Calculated properties

| Crystal | Symmetry | Case | Theory | Remark | Workfunction [eV] | experiment |
|---|---|---|---|---|---|---|
| RuCoAl2(1 1 0) slab | P4/mmm, tetragonal | 8.2 Å slab | PBE | - | 4.78 | - |
| CuAl2-type Zr2Rh(1 0 1) slab | - | 6.3 Å slab | WC | - | 3.33 | - |
| Cr2NCl(11-20) slab | P3m1, trigonal | 6.3 Å slab | PBEsol | - | 4.65 | - |
| Sr-122 (SrFe2As2) | I4/mmm, tetragonal | (1 0 1) slab, 11.1 Å slab | PW91 | doubtful | 4.40 | - |
| bismuth (Bi) | - | (0001) film, thickness ~8 Å, Sb replacing the outermost Bi atoms | rSCAN | doubtful | 4.90 | - |
| W4Mo(0001) slab | R-3m, rhombohedral | 18.2 Å slab | PBE | - | 4.12 | - |
| FeCoPtNi(1 1 0) slab | P4mm, tetragonal | 3.7 Å slab | LDA | - | 5.36 | - |
| Ru2PAs | Pmc21 | (010) surface, 12.9 Å film | PBE | - | 4.16 | - |
| molybdenum (Mo) | Im-3m, cubic | (0 0 1) slab, 11.0 Å slab | r²SCAN+rVV10 | - | 3.96 | work function 4.5 eV (single crystal, (001) face, thermionic emission) |
| MgIn2 | - | (010) film, ~9 Å slab cut parallel to {001} of the tetragonal parent structure, with Cd occupying the outermost In sites | LDA | - | 3.88 | - |
| Ni3Sn2Sb2(0 0 1) slab | C2/m, monoclinic | 10.4 Å slab | PBE | - | 4.39 | - |
| V2MnFe(1 1 0) slab | P4/mmm, tetragonal | 4.0 Å slab | BLYP | doubtful | 3.81 | - |
| ScTaRu2 | Fm-3m | (110) surface, 11.1 Å film | PBEsol | - | 4.33 | - |
| zirconium monogermanide (ZrGe) | Fm-3m, cubic | (0 0 1) slab, 16.2 Å slab | PBEsol | - | 4.37 | - |
| hcp lutetium(0001) slab | - | 5.5 Å slab | PBEsol | - | 3.31 | Lu (P63/mmc): work function 3.3 eV (experimental value quoted from Michaelson's 1977 compilation) |
| iridium oxide (IrO2) | P4_2/mnm, tetragonal | (1 0 0) slab, 9.0 Å slab | PBE | - | 6.17 | - |
| orthorhombic platinum silicide(0 1 0) slab | - | 3.6 Å slab | PBE | - | 5.01 | PtSi (Pnma): work function 4.97 eV |
| AgCd | - | (11-20) film, thickness ~8 Å, Au replacing the outermost Ag atoms | PBE | - | 4.26 | - |
| gallium (Ga) | Cmce, orthorhombic | (0 1 0) slab, 15.5 Å slab | PBE+D3(BJ) | - | 4.49 | Ga (Cmce): work function 4.32 eV (polycrystal, photoelectric effect) |
| TiTaCN(11-20) slab | R3m, rhombohedral | 4.6 Å slab | PBEsol | - | 3.96 | - |
| orthorhombic ruthenium diboride(1 0 0) slab | - | 4.3 Å slab | r²SCAN+rVV10 | - | 4.96 | - |
| ZrTiSe3Te | Pm, monoclinic | sheet, 1L | PBE+D3(BJ) | doubtful | 5.01 | - |
| HfSeTe | P3m1, trigonal | sheet, 3 ML | LDA+SOC | doubtful | 5.10 | - |
| W2MoSi6(0 0 1) slab | C222, orthorhombic | 19.8 Å slab | PBE | - | 4.36 | - |
| TiNiGe2(1 0 0) slab | Pmn2_1, orthorhombic | 7.7 Å slab | LDA | - | 4.56 | - |
| PtPdSi2(0 1 0) slab | P2_1/m, monoclinic | 5.3 Å slab | vdW-DF-cx | - | 4.70 | - |
| BaCuNiAs2(1 0 0) slab | I-4m2, tetragonal | 6.3 Å slab | PBE | - | 3.57 | - |
| TiSnS2Se2 | P2/m, monoclinic | sheet, 1L | LDA | - | 5.97 | - |
| PtSn2 | - | (111) film, thickness ~11 Å, Ru replacing the outermost Sn atoms | PBEsol | - | 5.14 | - |
| Ni2GeSi(1 1 0) slab | Pmm2, orthorhombic | 4.6 Å slab | vdW-DF-cx | - | 4.68 | - |
| ZrN | P63/mmc | (10-10) surface, 11.0 Å film | PBE | - | 2.56 | ZrN (Fm-3m): work function 3.9 eV |
| TiNiSi4 | R-3m | (11-20) surface, 5.5 Å film | PBEsol | - | 4.69 | - |